Calculations on BiAgNH (R3m) with HSE06@PBE yield a computed E_g (direct) of 1.684 eV.

With PBE+D4, we obtain for GaIn2As3 (P3m1) a formation energy of -0.18 eV/atom.

Calculations on MnCdTe2 (R3m) with SevenNet-l3i5 (machine-learned potential) (remark: not the ground state) yield an incompressibility of 38 GPa. Experiment gives Cd0.5Mn0.5Te (alloy, zincblende, F-43m) a bulk modulus of 40 GPa (ultrasonic).

Calculations on Ge2OF5 (C2/m) with LAK (remark: doubtful) yield a hole conductivity effective mass (directional harmonic mean) of 2.181 m0.

With PET-OMat-S (machine-learned potential), we obtain for CdBeSSe (R3m) a cell volume per atom of 21.5 A^3/atom.

With GGA-PBE, we obtain for Ni3Fe3C2 (C2) (uniaxially strained by -1.5% along [001]) a total magnetic moment per atom of 0.82 Bohr magnetons per atom.

Calculations on an atomically thin sheet of SnSeTe with GGA-PBEsol (remark: doubtful) yield a WF of 4.94 eV.

With GGA-PBE, we obtain for ZnHgTe2 (R3m) ((0001) biaxial strain, ε_∥ = +2.4%, ε_⊥ = 0) a lowest zone-center optical phonon frequency (negative if imaginary) of 45.78 cm-1.

With SCAN, we obtain for In5AlP6 (P-4m2) (at 1.5 GPa) a hole conductivity effective mass (directional harmonic mean) of 0.217 m0.

Calculations on AlBN2 (R3m) with GGA-PBEsol (remark: doubtful) yield a hole conductivity effective mass (directional harmonic mean) of 0.698 m0.

Calculations on WNbSSe3 (P3m1) ((0001) plane strained biaxially by -1%) with GGA-PBE yield a mean density of states in a window of roughly ±0.2 eV centred on E_F of 0.482 states/eV per atom.

Calculations on orthorhombic barium metatitanate (uniaxially strained by +3% along [010]) with GGA-PBE yield a cell volume per atom of 13.9 A^3/atom. When unstrained BaTiO3 (Amm2) is measured, the volume is 12.87 Å³/atom (diffraction).

Calculations on GaInO3 (R3c) ((11-20) plane strained biaxially by -1.6%) with r²SCAN yield an energy relative to the unstrained structure of 5.768 meV per atom and a ⟨σ_∥⟩ (tension positive) of -5.175 GPa.

With r²SCAN, we obtain for AgSbO3 (R-3) (on the lattice of NaSbO3) a CBM effective mass of 0.24 m0.

With HSE06@PBE, we obtain for tetragonal strontium hafnium oxide (I4/mcm) ((001) plane strained biaxially by +3%) a computed E_g (direct) of 5.736 eV. Measurements on SrHfO3 (Pnma) find a band gap of 6.1 eV (film, spectroscopic ellipsometry).

With r²SCAN, we obtain for In2Cd3GeO8 (Cm) a computed E_g (direct) of 1.077 eV.